DFT (PBEsol) run on Y3Sc2Al2N7 (space group R3m), O substituting for N (site 2 of 7), 1 in 21 (remark: doubtful) finished: net spin moment of the cell = 0.002 μB, largest spin moment on one atom = 0.000 μB
PW91 run on GaAl2P3 (space group P1), Ge_Al defect (site 2 of 4), 1 in 8 (remark: doubtful: it includes the strain energy of another functional's geometry) finished: substitution energy = 1.9 eV
hybrid DFT (HSE06) run on (001)-oriented cubic ScN surface, 13.6 Å film finished: calculated band gap = 1.0 eV; vs lab value: bulk ScN (rock salt, Fm-3m): band gap 1.2 eV (ARPES)
MACE-MPA-0 (machine-learned potential) run on FeCoNi (space group P3m1), neutral Ni_Fe defect, 27-atom cell, from the pure elements finished: defect formation energy = -0.2 eV
DFT (PBE) run on low quartz (SiO2), (0001) surface, 9.1 Å film (remark: doubtful: it includes the strain energy of another functional's geometry) finished: surface energy = 2.2 J/m2; vs lab value: SiO2 (quartz, P3121): mean surface energy 0.78 J/m² (powder)
DFT (PBEsol) run on (010)-oriented LaAu surface (space group Cmcm), 5.7 Å film finished: work function = 2.6 eV
DFT (LDA) run on W2MoS3Se3, P_Se defect (site 3 of 3) in a sheet, 16.7% P (remark: doubtful) finished: net spin moment of the cell = 0.004 μB, largest spin moment on one atom = 0.001 μB
DFT (PBE) run on AgCuSn (space group I4/mmm) finished: lowest optical phonon at the zone centre (negative if imaginary) = 57.76 cm⁻¹
r²SCAN+D3(BJ) run on HfPt3Se4Te4 (space group P3) (remark: doubtful) finished: lattice constant c = 5.814 Å
DFT (PBE) run on W2MoSi4Ge2 (space group C2) finished: calculated gap between filled and empty levels = 0.000 eV
SCAN run on InGaAl4N6 (space group Cm) finished: calculated band gap = 2.7 eV
mBJ run on CdGeAs2 (space group Aem2), Sb_Ge defect (site 2 of 2), 25% Sb finished: calculated gap between filled and empty levels = 0.000 eV
DFT (LDA) run on α-Al2O3 (space group R-3c), (0001) surface, 10.8 Å film finished: ionization energy = 7.0 eV
DFT (PBEsol) run on Ta3TiC4 (space group P4/mmm), Zr_Ti defect, 1 in 4 finished: substitution energy = 0.3 eV
DFT (LDA) run on LiGe2N3 (space group Cmc21), C_N defect (4-fold site), 1 in 18 finished: calculated widest gap near the Fermi level = 1.777 eV, calculated gap between filled and empty levels = 0.366 eV; vs lab value: undoped LiGe2N3 (Cmc21): band gap 4.16 eV
PBE+D3(BJ) run on WMoTe4 (space group Pm) finished: lattice constant a = 6.290 Å, lattice constant b = 3.474 Å, lattice constant c = 13.36 Å
DFT (PBEsol) run on TaRuCo2 (space group P4/mmm), Pd_Ru defect, 25% Pd finished: density of states within about 0.4 eV of the Fermi level = 1.004 states/eV per atom
vdW-DF-cx run on TiSiO4 (space group Cmmm), (010) surface, 9.4 Å film finished: ionization energy = 7.3 eV
DFT (r2SCAN) run on Sc3AlN4 (space group Cmmm), S_N defect (next to 1 Al and 5 Sc), 1 in 16 finished: calculated widest gap near the Fermi level = 0.614 eV, calculated gap between filled and empty levels = 0.000 eV
DFT (r2SCAN) run on Hf2GeSiO8 (space group C2), Ta_Hf defect (site 2 of 2), 1 in 4 finished: lattice constant a = 6.766 Å, lattice constant b = 10.35 Å, lattice constant c = 4.784 Å, mean distance from the doped site to its 8 nearest neighbours = 2.168 Å, change in volume per atom = -0.648 %
SevenNet-l3i5+D3(BJ) (machine-learned potential) run on HfZr2TiO8 (space group P-1) finished: energy of mixing from HfTi3O8 and HfZr3O8 in the C2/m structure = 12.60 meV/atom
PBE+D3(BJ) run on TiVZn6 (space group P4/mmm) finished: density of states within about 0.4 eV of the Fermi level = 0.595 states/eV per atom
DFT (PBEsol) run on Sc6NiTe2 (space group P31m), Se_Te defect, 1 in 6 finished: substitution energy = -0.5 eV
DFT (PBE) run on (100)-oriented HfZrO4 surface (space group Pmmn), 3.6 Å film (remark: doubtful: it includes the strain energy of another functional's geometry) finished: surface energy = 0.9 J/m2
DFT (PBEsol) run on C49 HfSi2 (space group Cmcm), (001) surface, 9.1 Å film finished: mean distance to the nearest neighbour = 2.525 Å, distance between the film's outermost nuclei = 7.550 Å, shortest distance between two atoms = 2.376 Å
DFT (PBEsol) run on CuZn, (110)-oriented film, about 8 Å thick finished: work function = 4.7 eV
DFT (LDA) run on CoI2 (space group P-3m1), atomically thin sheet, 2 layers finished: work function = 4.8 eV
SevenNet-0 (machine-learned potential) run on (11-20)-oriented ZnGePAs surface (space group R3m), 6.0 Å film finished: surface energy = 0.4 J/m2
DFT (LDA) run on (11-20)-oriented Hg3Zn2Se2Te3 surface (space group R3m), 4.5 Å film finished: ionization energy = 5.6 eV
DFT (PBE) run on (100)-oriented YCo2Ge2 surface (space group I4/mmm), 7.8 Å film (remark: doubtful: it includes the strain energy of another functional's geometry) finished: surface energy = 1.8 J/m2
DFT (PBEsol) run on YRe2SiC (space group Cmcm) finished: volume = 15 Å³/atom
DFT (LDA) run on Ta2VC3 (space group I4/mmm), Sc_Ta defect, 25% Sc finished: density of states within about 0.4 eV of the Fermi level = 0.433 states/eV per atom